First-principles data

Task: estimate the DFT (PBEsol) result for D1a WNi4 (under uniaxial strain of +1% in the [100] direction) (remark: without LO-TO splitting).
Answer: highest phonon wavenumber at q = 0 (without LO–TO splitting) 271 cm^-1

Task: estimate the DFT (PBEsol) result for GeSnSSe (space group R-3m).
Answer: lowest Γ-point phonon frequency excluding acoustic modes (imaginary reported as negative) -59.48 cm^-1

Task: estimate the hybrid DFT (HSE06) result for Ba2IrO4 (barium iridium oxide) (space group I4/mmm, no. 139) (under uniaxial strain of -1% in the [110] direction).
Answer: calculated energy gap 0.0 eV
Experiment gives Ba2IrO4 (I4/mmm) a band gap of 0.11 eV (film, 295 K, optical absorption edge).

Q: What does PBEsol+U give for calcium zinc oxysulfide (space group P6_3mc, no. 186) (remark: without LO-TO splitting)?
A: The highest phonon wavenumber at q = 0 (without LO–TO splitting) is 614 cm^-1.

Task: estimate the DFT (r2SCAN) result for FrNa2AsS4 (space group I-42m, no. 121) (ε_biax = +1.5% in the (100) plane).
Answer: low-frequency dielectric constant 7

Q: What does DFT (r2SCAN) give for Nb2CuCS2 (space group P3m1, no. 156) (ε_biax = -1% in the (11-20) plane)?
A: The mean atomic volume is 15 Å³ per atom.

Task: estimate the DFT (r2SCAN) result for the Au-Zn compound Au2Zn3 (space group R-3m, no. 166) (lattice parameters set to Pd2Zn3 values).
Answer: mean nearest-neighbour distance 2.579 Å and average Au-site bond length (14 nearest neighbors) 2.810 Å

Task: estimate the DFT (r2SCAN) result for A15 trichromium silicide ((111) plane strained biaxially by -3%, remaining dimensions unchanged).
Answer: lowest Γ-point phonon frequency excluding acoustic modes (imaginary reported as negative) 236.3 cm^-1